| formula | symmetry | case | functional | remark | result | measured |
|---|---|---|---|---|---|---|
| rhombohedral BaAgF6 | No. 166 | - | SevenNet-0 (machine-learned potential) | - | volume 15.7 A^3/atom | - |
| cubic MgHfZn2 | No. 225 | - | r²SCAN+SOC | - | D(E) averaged from about 0.2 eV below to about 0.2 eV above EF 0.268 states/eV per atom; avg. Fermi velocity vF 6.110 10⁵ m/s | - |
| MgZr2N | R3m | - | HSE06 hybrid DFT | doubtful: it includes the strain energy of another functional's geometry | E_f -0.94 eV/atom | - |
| CrIr3 | Pm-3m | Ge substituting for Cr, 1 in 8 | PBEsol+DMFT | - | largest screened d-shell local moment in the paramagnetic phase 1.194 Bohr magnetons; largest instantaneous d-electron local moment 2.342 Bohr magnetons | - |
| Rb2TiBr4I2 | C2/m | (110) surface, 12.4 Å film | HSE06 hybrid DFT | - | ionization potential 6.56 eV | - |
| tetragonal YNi4Sb2 | No. 136 | - | DFT (PBEsol) | - | volume 15.7 A^3/atom | - |
| CaPd2SiP | I4mm | (100) surface, 8.2 Å film | HSE06 hybrid DFT | - | D(E) averaged from about 0.2 eV below to about 0.2 eV above EF 0.408 states/eV per atom | - |
| triclinic SrPS4 | No. 2 | - | r²SCAN+rVV10 | doubtful | electron band mass 2.07 m_e | - |
| BaSrAgB2S6 | Cm | - | PET-OMAD-S (machine-learned potential) | - | E_f -1.00 eV/atom | - |
| monoclinic Au2ZnAgPd4In4 | No. 8 | - | BEEF-vdW | - | D(E) averaged from about 0.4 eV below to about 0.4 eV above EF 0.334 states/eV per atom | - |
| trigonal Al3B5P5As3 | No. 156 | selenium substituting for phosphorus (site 1 of 5), substituted fraction x = 1/15 | r²SCAN+D4 | doubtful: the cells may differ in a second way, such as a distortion that only some of them made, so their differences needn't come from the stated change | energy of substitution 1.39 eV | - |
| Ni2GaO4 | I41/amd | Ge substituting for Ga, 1 in 4 | r²SCAN+rVV10 | - | D(E) averaged from about 0.4 eV below to about 0.4 eV above EF 0.363 states/eV per atom; spin polarization near the Fermi level 88.05 %; cell spin magnetic moment 13 Bohr magnetons; maximum site-projected spin moment 1.444 Bohr magnetons | - |
| orthorhombic Cu4Sn3Bi | No. 25 | - | DFT (PBEsol) | - | D(E) averaged from about 0.4 eV below to about 0.4 eV above EF 0.366 states/eV per atom; Voigt–Reuss–Hill shear modulus 32.20 GPa; VRH Young's modulus 86.17 GPa; Poisson's ratio (Voigt–Reuss–Hill average) 0.338 | - |
| ScAlTa2O8 | P1 | - | mBJ | - | calculated E_gap 4.41 eV | - |
| Ca3Ga2Ge2 | Immm | (010) surface, 11.1 Å film | r²SCAN+SOC | doubtful: it includes the strain energy of another functional's geometry | surface energy γ 1.07 J m-2 | - |
| (100) tetragonal YRhPO surface | No. 129 | 11.7 Å thick | DFT (PBEsol) | - | surface energy γ 1.31 J m-2 | - |
| trigonal Zr3SSe4Te | No. 156 | neutral tellurium-on-selenium antisite (site 3 of 4), periodic cell with 36 atoms | rVV10 | - | D(E) averaged from about 0.4 eV below to about 0.4 eV above EF 0.203 states/eV per atom | - |
| MnCoZn2 | P4mm | Cu substituting for Zn (next to 4 Co and 8 Zn), 1 in 16 | DFT (PBEsol) | doubtful: it relaxed to a cell whose proportions differ from the given one's by over 8% | D(E) averaged from about 0.4 eV below to about 0.4 eV above EF 0.585 states/eV per atom; cell spin magnetic moment 0.047 Bohr magnetons; maximum site-projected spin moment 1.892 Bohr magnetons | - |
| monoclinic Rb2NbBr2I4 | No. 12 | - | r2SCAN meta-GGA | - | D(E) averaged from about 0.4 eV below to about 0.4 eV above EF 0.741 states/eV per atom | - |
| hexagonal V4C3Si | No. 194 | tantalum substituting for vanadium (6-fold site), x_Ta = 12.5% | r2SCAN meta-GGA | - | D(E) averaged from about 0.4 eV below to about 0.4 eV above EF 0.592 states/eV per atom | - |
| monoclinic BiTeO3I | No. 14 | neutral tellurium-on-iodine antisite, periodic cell with 24 atoms | GW (G0W0@r²SCAN) | - | calculated width of the largest electronic gap close to EF 1.778 eV; calculated highest occupied to lowest unoccupied eigenvalue gap 1.609 eV | - |
| (110) tetragonal RbScO2 surface | No. 122 | 6.3 Å thick | HISS | - | calculated E_gap 4.46 eV | - |
| rhombohedral Sr2NiGe | No. 160 | neutral strontium vacancy (site 1 of 2), pure-element reservoirs, 28-atom supercell | SevenNet-l3i5 (machine-learned potential) | - | defect formation enthalpy ΔHf 1.54 eV | - |
| RuO2 | P42/mnm | - | r2SCAN meta-GGA | - | volume 10.4 A^3/atom | volume 10.46 Å³/atom (diffraction) |